* In5GaAsPSb4 (space group Cm): HISS+SOC V/N 30.5 A^3/atom
* AlCNb₂ (space group No. 160): OFR2 V/N 14.4 A^3/atom
* calcium metastannate (space group No. 161): PBEsol V/N 12.7 A^3/atom; vs experimental value: CaSnO3 (Pm-3m): volume = 10.97 Å³/atom (diffraction)
* As₇BGa₅In (space group No. 160): SG4 V/N 22.0 A^3/atom
* LuPd (space group No. 63): HSE06 V/N 21.2 A^3/atom; vs experimental value: LuPd (Pm-3m): volume = 20.04 Å³/atom (diffraction)
* CaPb2Br6 (space group C2/m): r²SCAN+rVV10 V/N 33.3 A^3/atom
* RbMg3ZnPAs2 (space group Pmm2): r²SCANh V/N 24.4 A^3/atom
* Ba₃O₈Sb₂ (space group No. 166), -2.4% biaxial strain in the (0001) plane: PET-OMat-S (machine-learned potential) V/N 17.8 A^3/atom
* GaLaPd₂ (space group No. 166): MS2 V/N 20.3 A^3/atom
* AlNaSnTe₄ (space group No. 82): PET-OMat-S (machine-learned potential) V/N 38.9 A^3/atom
* PtTi₄Zn (space group No. 65): PBEsol V/N 15.6 A^3/atom
* wolframite nickel tungsten oxide, +1% biaxial strain in the (001) plane: r2SCAN (remark: not the ground state) V/N 10.7 A^3/atom; vs experimental value: unstrained NiWO4 (P2/c): volume = 10.65 Å³/atom (diffraction)
* AgAuCs₂S₄Ti (space group No. 21): WC V/N 26.7 A^3/atom
* CaMg (space group No. 221): BEEF-vdW V/N 31.6 A^3/atom
* ordered CaMgAu₂Al₀.₅Ga₀.₅ (space group No. 21), -4.5% biaxial strain in the (010) plane: r2SCAN V/N 20.2 A^3/atom
* HfS₆Sn₂ (space group No. 148), at 2 GPa: optB86b-vdW V/N 21.7 A^3/atom